Calculated properties

Na2SrGeS4 (I-42m), -1.5% uniaxial strain along [001] by DFT-PBEsol => cell volume per atom 23.4 Å^3/atom; vs measured: unstrained Na2SrGeS4 (R3c): volume 23.15 Å³/atom (296 K, diffraction)
Rh2O3(II)-type indium sesquioxide, ε_[001] = -2.4%, uniaxial by CHGNet 0.3.0+D3(BJ) (machine-learned potential) => cell volume per atom 12.5 Å^3/atom; vs measured: unstrained In2O3 (R-3c): volume 12.61 Å³/atom (diffraction)
rhombohedral indium gallium aluminum oxide (In2GaAlO6) (#146), ε_[0001] = +2%, uniaxial by SevenNet-l3i5 (machine-learned potential) => cell volume per atom 11.2 Å^3/atom
TaSbO5 (I4mm), at 15 GPa by PET-MAD-S 1.6 (machine-learned potential) => cell volume per atom 16.4 Å^3/atom
hexagonal Au4 C2 F3 N3 (#189) by DFT (LDA) => cell volume per atom 14.6 Å^3/atom
orthorhombic SmW3Ni9 intermetallic (#44) by DFT-PBE => cell volume per atom 13.3 Å^3/atom
Au3PdSn4 (P2/m) by DFT-PBE => cell volume per atom 23.0 Å^3/atom
tetragonal niobium tungsten oxide (NbWO5) (#107), at a pressure of 4 GPa by DFT-PBE => cell volume per atom 18.1 Å^3/atom
rhombohedral ordered AlP0.5As0.5 (#160) by DFT-PBE => cell volume per atom 22.2 Å^3/atom
monoclinic cobalt platinum silicide (CoPt3Si4) (#6) by PET-OMat-S (machine-learned potential) => cell volume per atom 14.4 Å^3/atom
orthorhombic iridium nickel silicide (IrNiSi2) (#31) by DFT-PBEsol => cell volume per atom 13.1 Å^3/atom
trigonal Mo1 S3 Se1 W1 (#156), biaxially strained by -1% in the (0001) plane by rev-vdW-DF2 => cell volume per atom 18.2 Å^3/atom
tetragonal Ba3 F2 In2 O5 (#139) by DFT-r2SCAN => cell volume per atom 16.7 Å^3/atom
FeCoPd2B2 (Fmm2) by DFT-PBEsol => cell volume per atom 10.2 Å^3/atom
monoclinic In6Sn intermetallic (#12), biaxially strained by +1.5% in the (001) plane by DFT-PBEsol => cell volume per atom 26.0 Å^3/atom
trigonal palladium thiophosphate (#164), ε_[1-100] = +1.5%, uniaxial by PBE+D3(BJ) => cell volume per atom 22.4 Å^3/atom; vs measured: unstrained Pd3P2S8 (P-3m1): volume 22.54 Å³/atom (diffraction)
rhombohedral As2 S1 Te2 (#160) by MACE-MPA-0+D3(BJ) (machine-learned potential) => cell volume per atom 24.4 Å^3/atom
monoclinic titanium molybdenum nitride (TiMoN2) (#12), biaxially strained by +0.8% in the (100) plane by PET-MAD-S 1.6 (machine-learned potential) => cell volume per atom 10.0 Å^3/atom
trigonal zirconium molybdenum nitride (ZrMoN2) (#164) by DFT-PBEsol => cell volume per atom 10.9 Å^3/atom
trigonal Bi2 Ga2 In1 Sb1 (#156), biaxially strained by +1.5% in the (0001) plane by DFT-PBEsol => cell volume per atom 33.4 Å^3/atom
trigonal strontium zinc antimonide (SrZn2Sb2) (#164), ε_[11-20] = +1.5%, uniaxial by SevenNet-l3i5 (machine-learned potential) => cell volume per atom 28.1 Å^3/atom; vs measured: unstrained SrZn2Sb2 (P-3m1): volume 27.06 Å³/atom (diffraction)
B3 aluminum arsenide, biaxially strained by +0.5% in the (001) plane by GFN1-xTB (tight binding) => cell volume per atom 21.8 Å^3/atom; vs measured: unstrained AlAs (F-43m): volume 22.67 Å³/atom (diffraction)
Ru2Co (P-62m) by DFT-PBE => cell volume per atom 12.7 Å^3/atom
monoclinic zirconium titanium nitride (Zr3Ti4N7) (#12) by WC => cell volume per atom 10.5 Å^3/atom
pre-perovskite lead titanium oxide (#87) by PET-MAD-S 1.6 (machine-learned potential) => cell volume per atom 14.7 Å^3/atom; vs measured: volume 14.65 Å³/atom (293 K, diffraction)
orthorhombic F1 N1 Sn2 (#31), ε_[100] = -1%, uniaxial by rev-vdW-DF2 => cell volume per atom 18.8 Å^3/atom
rhombohedral C1 Hf2 N1 (#166) by DFT-r2SCAN => cell volume per atom 12.0 Å^3/atom
rhombohedral Co3 Ge1 Ni1 Si3 (#146) by MACE-MPA-0 (machine-learned potential) => cell volume per atom 11.2 Å^3/atom
trigonal tellurium by PET-OMat-S (machine-learned potential) => cell volume per atom 35.2 Å^3/atom; vs measured: volume 33.77 Å³/atom (diffraction)
cubic Ho6Mn6CoAl16 intermetallic (#225) by DFT-PBE => cell volume per atom 17.2 Å^3/atom
BaC8 (Fddd) by RPBE => cell volume per atom 12.9 Å^3/atom
trigonal C1 Hf1 N1 Ti1 (#156) by PET-MAD-S 1.6 (machine-learned potential) => cell volume per atom 11.0 Å^3/atom